At the DFT (PBE) level, an ultrathin sheet of WTe2 shows an electron affinity of 3.62 eV. According to PET-OMAD-S (machine-learned potential), P2Se5 [Fdd2] (-2.4% biaxial strain in the (100) plane) has a volume of 27.0 Å³/atom. Measurements on unstrained P2Se5 (P21/c) find a volume of 26.97 Å³/atom (295 K, diffraction). According to PET-OMat-S (machine-learned potential), TaAgAl2 [I4/mmm] (remark: without LO-TO splitting) has a top optical phonon of 277 cm-1. At the DFT (r2SCAN) level, La2Y2Si3 [P-6m2] (3 GPa) shows a change in volume of -5.194 %. According to DFT (PBE), MoCrC2 [P-3m1] (lattice parameters set to MoVC2 values) has a density of states within about 0.2 eV of the Fermi level of 0.512 states/eV per atom and a mean Fermi velocity of 2.704 10⁵ m/s. At the vdW-DF level, ZrTe2 [P-3m1] (lattice parameters set to RhTe2 values) (remark: doubtful: it relaxed to a cell whose proportions differ from the given one's by over 8%) shows a lowest optical phonon at the zone centre (negative if imaginary) of 127.6 cm⁻¹. According to vdW-DF2, Ta2VN3 [P-6] has a density of states within about 0.2 eV of the Fermi level of 0.226 states/eV per atom. According to r²SCAN+rVV10, VReS2Te2 [P-6m2] has a density of states within about 0.2 eV of the Fermi level of 0.338 states/eV per atom, a spin polarisation near the Fermi level of -16.78 % and a largest spin moment on one atom of 1.042 μB.